Simulation summary

When CuGa3As2Te2 in P-4m2, No. 115 is calculated with HSE06, the theoretical smallest valence-to-conduction band separation at the same k-point is 0.93 eV.

When Sn4GeTe4Se in R3m is calculated with HSE06+D3, the theoretical smallest valence-to-conduction band separation at the same k-point is 0.34 eV, the density is 6.54 g/cm³ and the signed distance to the hull of all other phases (positive above) is 22 meV per atom.

We ran HSE06 on GaPSe2S2 in P222, No. 16 and found that its theoretical smallest valence-to-conduction band separation at the same k-point is 2.66 eV.

In experiments on BiCrO3 (perovskite, C2/c), the density is 8.715 g/cm³ (from unit-cell volume). We ran HSE06 on orthorhombic BiCrO3 and found that its theoretical smallest valence-to-conduction band separation at the same k-point is 3.56 eV and its density is 8.89 g/cm³.

When Gd2Ge2O7 in P1, No. 1 is calculated with HSE06, the theoretical smallest valence-to-conduction band separation at the same k-point is 5.21 eV.

When BaBeF4 in Pnma is calculated with HSE06, the theoretical smallest valence-to-conduction band separation at the same k-point is 10.18 eV.

We ran HSE06 on SrCa4(PO4)3F in P21/m and found that its theoretical smallest valence-to-conduction band separation at the same k-point is 7.35 eV.

We ran HSE06 on Cu2MgSiSe4 in Pmn21, No. 31 and found that its theoretical smallest valence-to-conduction band separation at the same k-point is 2.15 eV.

We ran HSE06 on Al3BN4 in Cm, No. 8 and found that its theoretical smallest valence-to-conduction band separation at the same k-point is 5.29 eV.

We ran HSE06 on beta-NaGaO2 and found that its theoretical smallest valence-to-conduction band separation at the same k-point is 4.66 eV.

We ran HSE06 on verneite (Na2Ca3Al2F14) and found that its theoretical smallest valence-to-conduction band separation at the same k-point is 9.65 eV.

In the lab, Cr2WO6 (P42/mnm) shows a density of 6680 kg/m³. We ran HSE06 on inverse trirutile Cr2WO6 and found that its theoretical smallest valence-to-conduction band separation at the same k-point is 3.15 eV, its density is 6.87 g/cm³ and its signed distance to the hull of all other phases (positive above) is 0 meV per atom.

We ran HSE06 on Na3Ca3AlAs4 in P63mc, No. 186 and found that its theoretical smallest valence-to-conduction band separation at the same k-point is 1.60 eV, its density is 3.10 g/cm³ and its signed distance to the hull of all other phases (positive above) is -32 meV per atom.

We ran HSE06 on SrCa(O2)2 in P4/mmm, No. 123 and found that its theoretical smallest valence-to-conduction band separation at the same k-point is 4.77 eV.

In experiments on Ga2O3 (β, C2/m), the smallest direct gap is 4.9 eV (ARPES). We ran HSE06 on Ga2O3 in Cc, No. 9 and found that its theoretical smallest valence-to-conduction band separation at the same k-point is 3.92 eV.

When Zr3GeO8 in I-42m, No. 121 is calculated with HSE06, the theoretical smallest valence-to-conduction band separation at the same k-point is 5.92 eV.

When Ca2Ru2O7 in Fd-3m is calculated with HSE06, the theoretical smallest valence-to-conduction band separation at the same k-point is 0.93 eV, the density is 4.98 g/cm³ and the signed distance to the hull of all other phases (positive above) is 22 meV per atom.

In the lab, Sr3(PO4)2 (R-3m) shows a density of 4.53 g/cm³ (trigonal). We ran HSE06 on α-Sr3(PO4)2 in R-3m and found that its theoretical smallest valence-to-conduction band separation at the same k-point is 7.57 eV and its density is 4.49 g/cm³.

When Be2TeSe in I-42d is calculated with HSE06, the theoretical smallest valence-to-conduction band separation at the same k-point is 2.93 eV.

In the lab, CuTaN2 (R-3m) shows a band gap of 1.5 eV (delafossite, powder, diffuse reflectance). When delafossite CuTaN2 in R-3m, No. 166 is calculated with HSE06, the theoretical smallest valence-to-conduction band separation at the same k-point is 1.75 eV and the theoretical band gap with SOC is 1.45 eV.

When Sr2BeN2 in C2/m, No. 12 is calculated with HSE06, the theoretical smallest valence-to-conduction band separation at the same k-point is 1.50 eV.

We ran HSE06 on Cd4OS3 in Pmn21, No. 31 and found that its theoretical smallest valence-to-conduction band separation at the same k-point is 1.79 eV.

We ran HSE06 on Ag2I3Br in P-1, No. 2 and found that its theoretical smallest valence-to-conduction band separation at the same k-point is 1.74 eV.

We ran r2SCANh on V3MoO6 in R3, No. 146 and found that its theoretical smallest valence-to-conduction band separation at the same k-point is 1.21 eV, its density is 5.52 g/cm³ and its signed distance to the hull of all other phases (positive above) is 18 meV per atom.